At the BEEF-vdW level, TiNbMoPt in F-43m shows a V/N of 16.4 Å3/atom.

At the PBEsol level, TbCo2B2 in I4/mmm (remark: not the ground state) shows a V/N of 11.3 Å3/atom.

At the BEEF-vdW level, TiRuV2N4 in P3m1 shows a V/N of 10.9 Å3/atom.

At the HSE06 level, Ta2HfSi2C5 in P3m1 shows a V/N of 12.9 Å3/atom.

At the PET-MAD-S 1.6 (machine-learned potential) level, B3N2P in Imm2 shows a V/N of 7.7 Å3/atom.

At the BEEF-vdW level, Cs2TeN2 in R-3m shows a V/N of 38.9 Å3/atom.

At the r²SCAN level, A15 V3Pt (uniaxial [110] strain of -1.5%) shows a V/N of 13.6 Å3/atom. Experimentally, unstrained V3Pt (Pm-3n) has a volume of 13.89 Å³/atom (diffraction).

At the r²SCAN level, YCu5Sb in P4/mmm (remark: doubtful: it relaxed to a cell whose proportions differ from the given one's by over 8%) shows a V/N of 17.4 Å3/atom.